Calculated properties

Formula, Symmetry, System, Theory, Remark, Result, measured
alpha-tin, -, -, DFT (LDA), -, cell volume per atom 33.0 A^3/atom, volume 34.19 Å³/atom (diffraction)
ReSnS2Se2, "P3m1, No. 156", -, PBE+D3(BJ), -, Fermi-level density of states 0.487 states/eV per atom, -
GeBiSb3S7, "P3m1, No. 156", -, LDA (VWN), -, directionally averaged hole effective mass (harmonic mean) 0.393 m_0, -
TaNbN, P3m1, -, DFT-r2SCAN, -, density of states within about 0.2 eV of the Fermi energy 0.395 states/eV per atom; ⟨v_F⟩ 6.397 10⁵ m/s, -
Nb2RuN3, "P-3m1, No. 164", -, DFT-r2SCAN, -, density 8.790 g/cm3; mean NN distance 2.168 angstrom; cell parameter a 3.190 angstrom; cell parameter along the c axis 7.049 angstrom; average distance from the Ru site to its 6 nearest neighbors 2.141 angstrom, -
GaIn2Te2Se, "Immm, No. 71", +1.5% uniaxial strain along [010], DFT-PBEsol, -, theoretical electronic band gap 0.00 eV, -
SnTaTe4, "P2/m, No. 10", -, DFT (LDA), doubtful: it includes the strain energy of another functional's geometry, formation energy from the elements -0.18 eV atom⁻¹, -
Al2Ni, "Fm-3m, No. 225", -, MACE-MPA-0 (machine-learned potential), -, cell volume per atom 15.2 A^3/atom, -
tetragonal BTO, -, "+2% biaxial strain in the (001) plane, other dimensions held", TPSS, -, theoretical minimum direct energy gap 2.361 eV, "unstrained BaTiO3 (tetragonal, P4mm): smallest direct gap 3.05 eV (single crystal, 298 K, from k^2 extrapolation, optical absorption edge)"
indium monotelluride, "P-6m2, No. 187", -, PBE+D3(BJ), -, Voigt–Reuss–Hill shear modulus 13.50 GPa; VRH Young's modulus 33.99 GPa; single-crystal elastic constant C11 50.37 GPa; single-crystal elastic constant C12 17.96 GPa; single-crystal elastic constant C13 12.10 GPa, -
Cd2HgS2Se, "P3m1, No. 156", -0.8% biaxial strain in the (0001) plane, DFT-PBEsol, -, cell parameter a 4.158 angstrom; cell parameter along the c axis 10.34 angstrom; density 6.095 g/cm3; mean NN distance 2.538 angstrom; shortest bond length from S to its first coordination sphere 2.509 angstrom; distance from S to its farthest first-shell neighbor 2.552 angstrom, -
NbSrSbS6, "P312, No. 149", -, DFT-r2SCAN, doubtful: it includes the strain energy of another functional's geometry, formation energy from the elements -0.97 eV atom⁻¹, -
ordered Ge0.25Si0.75O2, "Cmmm, No. 65", +3% biaxial strain in the (001) plane, DFT-PBEsol, -, theoretical minimum direct energy gap 3.533 eV, -
AlScLa2O6, "I4/m, No. 87", "+3% biaxial strain in the (001) plane, other dimensions held", rSCAN, -, theoretical minimum direct energy gap 4.079 eV, -
BiHg2I, "P3m1, No. 156", -, SevenNet-0 (machine-learned potential), -, single-crystal elastic constant C11 15.42 GPa; single-crystal elastic constant C12 23.70 GPa; single-crystal elastic constant C13 24.98 GPa; single-crystal elastic constant C33 45.23 GPa; single-crystal elastic constant C44 -6.59 GPa, -
AlGaInSb3, "Cm, No. 8", -, DFT-PBE, -, average distance from the Sb site to its 4 nearest neighbors 2.756 angstrom, -